First-principles data

Calculations on BeZnS₂ [Pmc2₁] with r²SCAN yield a volume of 16.9 Å³ per atom.
Calculations on Sr₃CaHf₄Sb₈ [R3̄m] with GGA-PBEsol yield a volume of 28.4 Å³ per atom.
With GGA-PBEsol, we obtain for YAuO [P4/nmm] a volume of 17.3 Å³ per atom.
Calculations on NaMg₂InSe₄ [I4̄2m] with r²SCAN yield a volume of 28.3 Å³ per atom.
With r²SCAN, we obtain for InGaTeS₅ [P1] a volume of 27.7 Å³ per atom.
Calculations on HfNbIn [I4mm] with r²SCAN yield a volume of 20.4 Å³ per atom.
With WC, we obtain for Sr₃PbO₄ [Pm3̄m] a volume of 17.0 Å³ per atom.
With HSE, we obtain for Mg3WO6 [P21/c] a volume of 10.2 Å³ per atom.
With DFT-LDA, we obtain for Ba₆ScPbO₂ [Fm3̄m] a volume of 31.1 Å³ per atom.
With PET-MAD-S 1.6 (machine-learned potential), we obtain for ZnNbF₆ [R3̄] a volume of 13.3 Å³ per atom.
With r²SCAN, we obtain for La₃Ag₃Ga₆Al₂In [F222] a volume of 20.9 Å³ per atom.
With GGA-PBEsol, we obtain for Zr₂MoWSi₂ [C2/m] a volume of 16.8 Å³ per atom.
Calculations on ordered Ba₀.₅Ca₀.₅F [R3̄m] with r²SCAN yield a volume of 26.3 Å³ per atom.
With SevenNet-0 (machine-learned potential), we obtain for copper aluminium ditelluride (CuAlTe₂) [Fdd2] a volume of 28.0 Å³ per atom.
Calculations on InAgGa₂S₄ [I4/m] with GGA-PBEsol yield a volume of 21.3 Å³ per atom.
Calculations on rock-salt cadmium(II) telluride with TM yield a volume of 27.2 Å³ per atom. As measured, CdTe (F-43m) has a volume of 34.01 Å³/atom (diffraction).